- Sr2Ir3Rh (space group R-3m): SG4 density of states within about 0.2 eV of the Fermi energy 1.017 states/eV per atom
- AgAcPb2Se4 (space group I4/mmm): r2SCAN+SOC heat of formation -1.00 eV atom⁻¹
- HfV3C2N2 (space group Pmmm): PET-MAD-S 1.6 (machine-learned potential) G_Hill 139.4 GPa, VRH Young's modulus 353.4 GPa, ν (Hill average) 0.267, polycrystalline longitudinal elastic wave velocity v_l 7.337 km s⁻¹, transverse sound velocity v_t of the polycrystalline aggregate 4.135 km s⁻¹, Debye temperature from elastic wave velocities 640.9 K
- MgZnSn (space group P63/mmc): PET-OMAD-S (machine-learned potential) (remark: without LO-TO splitting) highest optical phonon frequency at Γ 274 cm-1
- AuSn2 (space group R-3m), shear strain of +0.75% between the [11-20] and [0001] directions: HSE06 (remark: doubtful) strain energy 0.062 meV atom⁻¹, stress in shear 0.115 GPa
- ZrV3B4 (space group Pmm2): LAK computed energy gap 0.00 eV
- ordered CdS0.25Se0.25Te0.5 (space group P3m1): PBEsol+D3(BJ) volume per atom 28.9 Å3/atom
- BaZnH2O2At2 (space group Cm): PBEsol volume per atom 23.1 Å3/atom
- Pd2Si (space group P4/nmm): MACE-MPA-0 (machine-learned potential) volume per atom 14.9 Å3/atom; vs experiment: Pd2Si (P-62m): volume = 13.94 Å³/atom (diffraction)
- ZnAl6SnN8 (space group P-42m): r2SCAN (remark: without LO-TO splitting) highest optical phonon frequency at Γ 797 cm-1
- ScZrCo4 (space group F-43m): WC volume per atom 13.0 Å3/atom
- Sc2PdPtZn (space group Cm): r2SCAN density of states within about 0.4 eV of the Fermi energy 0.606 states/eV per atom, highest Γ-point phonon frequency of the simulation cell 265.2 cm-1, excess enthalpy over a mechanical mixture of Immm Sc2Pd2Zn and Immm Sc2Pt2Zn -7.907 meV atom⁻¹